Simulation summary

[DFT (PBEsol)] In₂AlN₃ (space group P3m1): calculated bandgap energy = 0.18 eV
[MACE-MPA-0 (machine-learned potential)] MgCd₂Se₃ (space group Immm): average volume per atom = 22.8 Å³/atom
[r2SCAN meta-GGA] B₂NP (space group P4̄m2): calculated minimum direct energy gap = 0.702 eV
[CHGNet 0.3.0 (machine-learned potential)] In₃Al₂As₂Sb₃ (space group Imm2), under +3% shear between [010] and [100]: ΔE vs. the undeformed cell = 0.192 meV atom⁻¹, τ_shear = 0.068 GPa
[DFT (PBEsol)] LiNbO₃ (space group Cc), 12 GPa: average volume per atom = 9.7 Å³/atom; vs expt.: LiNbO3 (R3c) at ambient pressure: volume = 10.61 Å³/atom (293 K, diffraction)
[DFT (PBEsol)] 15R-ZnS: average volume per atom = 19.2 Å³/atom; vs expt.: volume = 19.85 Å³/atom (15-layer polytype, diffraction)
[DFT (PBEsol)] LaCuOSe (space group P4/nmm), -1.5% biaxial strain in the (110) plane, other dimensions held (remark: without LO-TO splitting): top zone-centre optical mode = 458 1/cm
[r²SCAN+D3(BJ)] hcp Cd (space group P63/mmc): DOS within ~0.2 eV of E_F = 0.206 states/eV per atom, average v_F = 14.88 10⁵ m/s